First-principles data

| Crystal | Symmetry | Functional | Mean atomic volume [Å3/atom] | expt. |
|---|---|---|---|---|
| CoSe | P63/mmc | PBEsol | 13.9 | volume 15.12 Å³/atom (diffraction) |